Calculated properties

| Formula | Space group | Theory | Result | measured |
|---|---|---|---|---|
| Cs2TeI6 | Fm-3m | HSE06 under pressure (with r²SCAN+rVV10's cells and pressures) | dE_g/d(ln V) (HSE06) 2.69 eV; dE_g/d ln V of the lowest direct gap (HSE06) 1.51 eV | - |
| Ca3(BO3)2 | R-3c | r2SCAN meta-GGA | E$_{form}$ -3.15 eV/atom | formation enthalpy = -3429.1 kJ/mol (298 K) |
| ScTaO$_4$ | I4$_1$/a, No. 88 | DFT (PBE) | volume 11.2 Å³ per atom | - |
| Sc2AlSi2 | P4/mbm | r2SCAN meta-GGA | E$_{form}$ -0.74 eV/atom | - |
| UCu5 | F-43m | DFT (PBE) | maximum local moment m$_{max}$ 1.87 Bohr magnetons; J$_s$ 0.00 T; unsigned degree of spin polarisation at E$_F$ 0.0 %; energy of the lowest non-ferromagnetic order relative to the ferromagnetic state -47 meV per magnetic atom | ordered moment = 0.9 μB (for U, 4.2 K, neutron powder diffraction) |
| La$_2$MgTcO$_6$ | P2$_1$/c, No. 14 | r2SCAN meta-GGA | magnetic moment per atom 0.00 Bohr magnetons per atom | - |
| Rb2LiFeMo3O12 | Pnma | r²SCAN+U | volume 16.0 Å³ per atom | - |
| γ-Si$_3$N$_4$ | - | DFT (PBE) | shear modulus of elasticity 247 GPa; Young's modulus 579 GPa | shear modulus = 148 GPa (γ, spinel, nanoindentation), Young's modulus = 583.8 GPa (cubic spinel (gamma), ceramic, Brillouin scattering) |
| CrPt$_2$Zn$_2$ | I4mm, No. 107 | DFT (PBE) | maximum local moment m$_{max}$ 2.88 Bohr magnetons; J$_s$ 0.00 T; unsigned degree of spin polarisation at E$_F$ 0.0 %; energy of the lowest non-ferromagnetic order relative to the ferromagnetic state -439.3 meV per magnetic atom | - |
| ReMn$_2$CuH$_6$ | Fm$\bar{3}$m, No. 225 | r²SCAN+rVV10 | E$_{form}$ 0.10 eV/atom | - |
| GdAlB4 | Cmmm | r2SCAN meta-GGA | B$_0$ 179 GPa | - |
| NaFe4VO8 | C2/m | r²SCAN+U | magnetic moment per atom 0.14 Bohr magnetons per atom | - |